Computed values

| Crystal | Space group | Case | Theory | Remark | Result | experiment |
|---|---|---|---|---|---|---|
| Gd3S2F4 | I4/mmm, No. 139 | under uniaxial strain of +3% in the [001] direction | HSEsol | - | DOS near EF (about ±0.2 eV) 0.135 states/eV per atom; spin polarization P close to the Fermi level 46.77 %; maximum site-projected spin moment 7.027 μB; E_strained − E_unstrained 5.565 meV per atom; uniaxial stress (tension positive) 3.561 GPa | - |
| Ti2SiAsTe2 | P-4m2, No. 115 | - | r²SCAN+D3(BJ) | - | lattice parameter a 3.585 Å; lattice parameter c 9.655 Å; density ρ 6.074 g/cm3; average nearest-neighbor distance ⟨dNN⟩ 2.680 Å | - |
| ZrV2WN2 | Pmma, No. 51 | - | GGA-PBEsol | - | atomic volume 12 Å³ per atom | - |
| Ga2Al3AsSb4 | Cm, No. 8 | - | HSE | - | atomic volume 28 Å³ per atom | - |
| H3Se2 | P1, No. 1 | under an applied pressure of 4 GPa | HSE06+D3 | - | calculated electronic band gap 2.8 eV | - |
| LiTaRuSi | F-43m, No. 216 | - | evGW0@r²SCAN | - | calculated electronic band gap 0.8 eV | - |
| Ni7Co | R-3m, No. 166 | at the lattice parameters of Mn7Co | HSE | doubtful: the cell isn't fully relaxed | DOS near EF (about ±0.2 eV) 0.544 states/eV per atom; spin polarization P close to the Fermi level -46.38 %; maximum site-projected spin moment 2.148 μB | - |
| Si2CN4 | Aea2, No. 41 | -3% biaxial strain parallel to (010) | WC | - | hole effective mass (harmonic mean over directions) 2.071 m0 | - |
| HfNb2MoC4 | C2/m, No. 12 | under uniaxial strain of +0.75% in the [001] direction | GGA-PBEsol | - | DOS near EF (about ±0.2 eV) 0.416 states/eV per atom; E_strained − E_unstrained 0.790 meV per atom; uniaxial stress (tension positive) 3.104 GPa | - |
| AuCu I | - | - | MACE-MPA-0 (machine-learned potential) | - | atomic volume 15 Å³ per atom | volume 14.39 Å³/atom (diffraction) |
| AlCoNiCu | Pmmm, No. 47 | - | HSEsol | - | net magnetization 0.4 Bohr magnetons per atom | - |
| Zr4ZnC2Bi | P-6m2, No. 187 | - | MACE-MPA-0 (machine-learned potential) | - | softest optical mode frequency at q = 0 (negative if unstable) 49.47 1/cm | - |
| zinc silicate | I-42d, No. 122 | - | GGA-PBEsol | - | softest optical mode frequency at q = 0 (negative if unstable) 101.9 1/cm; average high-frequency dielectric constant 3.471; n_avg (long-wavelength limit, mean over directions) 1.863; double refraction (ne − no) -0.023 | Zn2SiO4 (willemite, R-3): refractive index 1.69 (at 589 nm, single value listed), size of the birefringence 0.03 (at 589 nm) |
| KSmSe2 | R-3m, No. 166 | - | HSE | - | maximum site-projected spin moment 5.225 μB | - |
| Fe4CoNi15 | P4/mmm, No. 123 | under uniaxial strain of -3% in the [110] direction | MEAM (force field) | - | E_strained − E_unstrained 8.962 meV per atom; uniaxial stress (tension positive) -8.986 GPa | - |
| Al3N2Sb | Immm, No. 71 | - | LDA | doubtful: it relaxed to a cell whose proportions differ from the given one's by over 8% | DOS near EF (about ±0.2 eV) 0.226 states/eV per atom | - |
| CdBiI | P21/m | - | rVV10 | - | density ρ 6.755 g/cm3; average nearest-neighbor distance ⟨dNN⟩ 2.917 Å; lattice parameter a 5.138 Å; b-axis length 4.534 Å; lattice parameter c 9.686 Å; β (conventional cell) 102.4 degrees | - |
| AuSe2Br6 | P-1, No. 2 | under an applied pressure of 4 GPa | rev-vdW-DF2 | - | atomic volume 26 Å³ per atom | - |
| CuGaSeTe | R3m, No. 160 | - | WC | doubtful: it includes the strain energy of another functional's geometry | enthalpy of formation -0.2 eV atom⁻¹ | - |
| Ir8Fe | I4/mmm, No. 139 | - | PET-OMat-S (machine-learned potential) | - | isotropic shear modulus μ (Hill approximation) 205.8 GPa; Young's modulus E in the Hill approximation 487.6 GPa; C11 565.2 GPa; C12 63.89 GPa; C13 150.5 GPa; C33 458.8 GPa | - |
| Ru7PtNi2 | P3m1, No. 156 | - | PET-OMat-S (machine-learned potential) | - | enthalpy of formation 0.1 eV atom⁻¹ | - |
| Ta2Ir5RuSi4 | I4/mmm | - | rev-vdW-DF2 | - | DOS near EF (about ±0.4 eV) 0.453 states/eV per atom | - |
| LaAg6Si2 | P4/mmm, No. 123 | - | HSE | - | enthalpy of formation -0.2 eV atom⁻¹ | - |
| Ca3Al2O6 | I4/mmm | - | GGA-PBEsol | - | softest optical mode frequency at q = 0 (negative if unstable) 124.5 1/cm; average high-frequency dielectric constant 3.687; n_avg (long-wavelength limit, mean over directions) 1.920; double refraction (ne − no) 0.031 | Ca3Al2O6 (phase not stated): refractive index 1.71 (at 589 nm, cubic) |